K2SrP2O7 (P21/c): calculated and measured properties

Volume: calculated: r2SCAN 15.42 Å³/atom | expt.: 15.45 Å³/atom (diffraction)